Calculated properties

With r²SCAN-L, we obtain for alpha-cristobalite silica (+1% uniaxial strain along [001]) a volume of 14.0 Å³/atom. When unstrained SiO2 (P41212) is measured, the volume is 14.11 Å³/atom (10 K, diffraction).

Calculations on Ga2Al2BAs5 (space group R3m) (+1% biaxial strain in the (10-10) plane) with PET-OMat-S+D3(BJ) (machine-learned potential) yield a volume of 21.3 Å³/atom.

Calculations on SnAg<sub>5</sub> (space group P-62m) (+2% biaxial strain in the (0001) plane) with r2SCAN yield a volume of 18.7 Å³/atom.

Calculations on HgNa<sub>2</sub>SiS<sub>4</sub> (space group I-42m) (-4.5% uniaxial strain along [110]) with AM05 yield a volume of 23.7 Å³/atom.

With LDA, we obtain for Bi<sub>2</sub>Ba<sub>2</sub>O<sub>5</sub> (space group P2<sub>1</sub>/c) a volume of 17.6 Å³/atom.

Calculations on NiRu<sub>2</sub>Mo (space group P4/mmm) with r2SCAN yield a volume of 13.2 Å³/atom.

With r²SCAN+D3(BJ), we obtain for ordered In<sub>0.5</sub>Al<sub>0.5</sub>Se<sub>0.5</sub>S<sub>0.5</sub> (space group P3m1) a volume of 25.4 Å³/atom.

With r2SCAN, we obtain for NaAsS<sub>2</sub> (space group Cc) a volume of 23.7 Å³/atom. As measured, NaAsS2 (P21/c) has a volume of 23.13 Å³/atom (diffraction).

Calculations on chalcopyrite LGSe with MS-PBEl yield a volume of 24.1 Å³/atom. Experiment gives LiGaSe2 (Pna21) a volume of 22.98 Å³/atom (diffraction).

With rev-vdW-DF2, we obtain for La2InSn (space group P4/mmm) a volume of 29.9 Å³/atom.

With PBEsol, we obtain for ordered CaZn<sub>1.5</sub>Cd<sub>0.5</sub>GaAl (space group C2) a volume of 19.4 Å³/atom.

Calculations on FeV<sub>3</sub>O<sub>6</sub> (space group R3) with BEEF-vdW yield a volume of 10.2 Å³/atom.

Calculations on Sr<sub>2</sub>AsI (space group R-3m) with PET-OMAD-S (machine-learned potential) yield a volume of 34.6 Å³/atom.

Calculations on magnesium selenide (space group R3m) (-1.6% uniaxial strain along [1-100]) with PET-MAD-S 1.6+D3(BJ) (machine-learned potential) yield a volume of 25.8 Å³/atom.

With LDA, we obtain for ZrTi<sub>2</sub>S<sub>5</sub>Se (space group P3m1) a volume of 19.0 Å³/atom.

With LDA, we obtain for ordered CuSn<sub>0.5</sub>Si<sub>0.5</sub>As<sub>2</sub> (space group I-42m) a volume of 21.3 Å³/atom.

With PET-OMat-S (machine-learned potential), we obtain for Ir<sub>3</sub>CoSb<sub>4</sub>TeSe<sub>3</sub> (space group R3) a volume of 20.6 Å³/atom.

With MACE-MPA-0 (machine-learned potential), we obtain for Ti<sub>2</sub>SeO (space group P-62m) a volume of 14.0 Å³/atom.

Calculations on Ag<sub>3</sub>Ti (space group P6<sub>3</sub>/mmc) with r2SCAN (remark: doubtful) yield a volume of 17.3 Å³/atom.

Calculations on zinc (space group R-3m) with PBEsol yield a volume of 14.3 Å³/atom. As measured, Zn (P63/mmc) has a volume of 15.21 Å³/atom (diffraction).

With rVV10, we obtain for WNbS<sub>3</sub>Te (space group P3m1) a volume of 21.0 Å³/atom.

With PBEsol, we obtain for Al<sub>6</sub>AsSb<sub>5</sub> (space group P3m1) a volume of 28.1 Å³/atom.

Calculations on Hf<sub>2</sub>N<sub>2</sub>S (space group P-3m1) (at 4 GPa) with OFR2 yield a volume of 13.7 Å³/atom.

With PBEsol, we obtain for strontium hexafluoroplumbate (space group R-3) a volume of 13.6 Å³/atom. Measurements on SrPbF6 (P42/mmc) find a volume of 15.20 Å³/atom (diffraction).

Calculations on B<sub>3</sub>P<sub>2</sub>Sb (space group P3m1) with r²SCAN+SOC yield a volume of 13.8 Å³/atom.

With LAK, we obtain for Si<sub>2</sub>Ge<sub>3</sub>C (space group Imm2) a volume of 18.6 Å³/atom.

Calculations on AgIrTi<sub>2</sub> (space group P4/mmm) with PBEsol yield a volume of 15.5 Å³/atom.

With r2SCAN, we obtain for ordered PbCdSe<sub>0.5</sub>Te<sub>1.5</sub> (space group Pm) a volume of 34.9 Å³/atom.

Calculations on OsK<sub>2</sub>O<sub>2</sub>Br<sub>2</sub>Cl<sub>2</sub> (space group Fmmm) with r²SCAN+D3(BJ)-ATM yield a volume of 24.6 Å³/atom.

Calculations on AsTe<sub>2</sub> (space group C2/m) with rVV10 yield a volume of 32.5 Å³/atom.

Calculations on LiSnF3 (space group R3m) with PET-MAD-S 1.6 (machine-learned potential) yield a volume of 13.3 Å³/atom.

Calculations on Ni<sub>2</sub>PdFeB<sub>2</sub> (space group Fmm2) with PBEsol (remark: not the ground state) yield a volume of 9.4 Å³/atom.